Within DFT (PBEsol), Ba4SiGe3 [Cm] (-1.6% [010] uniaxial strain) is found to have a volume of 30.9 Å^3/atom. Within HSE06 hybrid DFT, AlSiGe2C3N [Pm] is found to have a volume of 11.2 Å^3/atom. H4CdO2F2 [C2/m] was studied in HSE06+BSE, where its E_b^exc of the direct-exciton ground state equals 1.203 eV, its photon energy of the first optically allowed exciton resonance equals 4.585 eV and its BSE refractive index at 589 nm equals 1.567. Y8Pd [P-62m] ((0001) biaxial strain, ε = -2.4%) was studied in HSE06 hybrid DFT, where its calculated energy band gap equals 0.00 eV. Within PET-OMat-S (machine-learned potential), MgScSn6 [P4/mmm] is found to have a volume of 25.5 Å^3/atom. Mo2NbSnS8 [Amm2] (-2.4% [001] uniaxial strain) was studied in DFT-LDA, where its density of electronic states g(E) within roughly 0.4 eV on either side of the Fermi level equals 0.454 states/eV per atom. Within r2SCAN meta-GGA, perovskite KTaO3 (under biaxial strain of +1% in the (110) plane, other dimensions fixed) is found to have an E_strain of 3.564 meV/atom and an average in-plane stress (σ_xx + σ_yy)/2 (tensile > 0) of 4.809 GPa. Within evGW0@PBEsol, AlSBr [C2/m] is found to have a calculated smallest valence-to-conduction band gap at the same k-point of 5.772 eV. Within HSE06+D3, C12H14N4O2 [P2_1/c] (P = 1.5 GPa) is found to have a distance from C to its farthest first-shell neighbor of 1.446 angstrom and a volume strain ε_V of -7.887 %. SnTaVS6 [P-31c] was studied in HSE06+D3(BJ), where its largest atomic spin magnetic moment equals 1.807 μ_B. RbFeI3 [P6_3/mmc] (ferromagnetic alignment) was studied in DFT (PBEsol), where its calculated energy band gap equals 0.00 eV. Fe12NiPd3 [Pm-3m] was studied in PET-OMat-S (machine-learned potential), where its Voigt–Reuss–Hill shear modulus equals 48.20 GPa, its Hill-averaged Young's modulus equals 131.9 GPa, its elastic constant C11 equals 189.8 GPa, its elastic constant C12 equals 155.3 GPa, its elastic constant C44 equals 92.99 GPa and its Voigt-Reuss-Hill Poisson ratio ν_VRH equals 0.368. Within PET-OMat-S (machine-learned potential), VCu [P4/mmm] is found to have a bulk modulus of 160 GPa. Within HSE06 hybrid DFT, Lu3ScSb4 [Pm-3m] (+3% uniaxial deformation along [111], cell otherwise fixed) is found to have a calculated energy band gap of 0.00 eV. Within PET-OMat-S (machine-learned potential), FeCo3B2 [Fmm2] is found to have a lowest optical phonon frequency at Γ (imaginary shown as negative) of 152.1 1/cm. Ca2MgHgP4 [I-4m2] was studied in SOGGA (remark: doubtful: it includes the strain energy of another functional's geometry), where its formation energy per atom equals -0.54 eV atom⁻¹. ScGeNO2 [I212121] was studied in TM, where its directionally averaged hole effective mass (harmonic mean) equals 1.319 mₑ. Within PBEsol+SOC, SrYFe2O5 [P4/mmm] is found to have a net spin moment of 0.81 μ_B/atom. velikite (Cu2HgSnS4) ((001) biaxial strain, ε = -2%) was studied in PBEsol+D3(BJ), where its E_strain equals 3.524 meV/atom and its average in-plane stress (σ_xx + σ_yy)/2 (tensile > 0) equals -1.378 GPa. Within PBEsol+SOC, UPtGa5 [P4/mmm] (remark: not the ground state) is found to have a density of electronic states g(E) within roughly 0.2 eV on either side of the Fermi level of 0.958 states/eV per atom and a highest atom-resolved orbital moment m_L in absolute value of 0.805 μ_B. NaScAs2O7 [C2] was studied in BLYP, where its volume equals 14.1 Å^3/atom. LaInSe3 [R3m] was studied in r2SCAN+rVV10, where its CBM effective mass equals 0.21 mₑ. TlCu3Se2 [C2/m] (+1.5% biaxial strain in the (001) plane) was studied in DFT (PBEsol), where its E_strain equals 1.741 meV/atom and its average in-plane stress (σ_xx + σ_yy)/2 (tensile > 0) equals 0.970 GPa. Within HSE06@PBE, Ga2Al4P5As [Cm] is found to have a calculated energy band gap of 2.15 eV. Within r2SCAN meta-GGA, MnCo2Ga3 [P4/mmm] is found to have a density of electronic states g(E) within roughly 0.2 eV on either side of the Fermi level of 0.404 states/eV per atom, a spin polarization near the Fermi level of -24.28 % and a largest atomic spin magnetic moment of 3.299 μ_B. Within r2SCAN meta-GGA, SrN [C2/m] (under +2.25% shear between [100] and [010]) is found to have a density of electronic states g(E) within roughly 0.2 eV on either side of the Fermi level of 0.499 states/eV per atom, an E_strain of 0.675 meV/atom and a shearing stress of 0.447 GPa. Hf2MnCo3 [R-3m] (-1% biaxial strain in the (0001) plane) was studied in DFT-LDA (remark: doubtful), where its E_MCA (positive: easy axis, negative: easy plane) equals -0.170 meV/atom, its uniaxial magnetocrystalline anisotropy constant K_u (positive for easy axis) equals -2.162 MJ/m³, its orbital contribution to the magnetic moment of the most magnetic element equals -0.006 μ_B, its E_strain equals 2.900 meV/atom and its average in-plane stress (σ_xx + σ_yy)/2 (tensile > 0) equals -3.656 GPa. In2SnSTe2 [P3m1] (lattice fixed to that of In2GeSTe2) was studied in HSE06 hybrid DFT, where its density of electronic states g(E) within roughly 0.2 eV on either side of the Fermi level equals 0.248 states/eV per atom. ZrTiO4 [P2/c] (under biaxial strain of -3% in the (010) plane, other dimensions fixed) was studied in r2SCAN meta-GGA, where its calculated smallest valence-to-conduction band gap at the same k-point equals 3.885 eV. Experiment gives unstrained ZrTiO4 (alloy, Pbcn) a band gap of 3.65 eV (diffuse reflectance at room temperature). Zr6GeSb2 [P-62m] (ordered, space group P-62m, 42% unlike pairs) was studied in HSE06 hybrid DFT (remark: doubtful: it includes the strain energy of another functional's geometry), where its formation energy per atom equals -0.76 eV atom⁻¹. Within r2SCAN meta-GGA, Hf2Ir2Co2ZnIn [P-4m2] is found to have a net spin moment of 0.16 μ_B/atom. Within AM05, CsLiHgTe2 [I-4m2] is found to have a lowest optical phonon frequency at Γ (imaginary shown as negative) of 41.45 1/cm.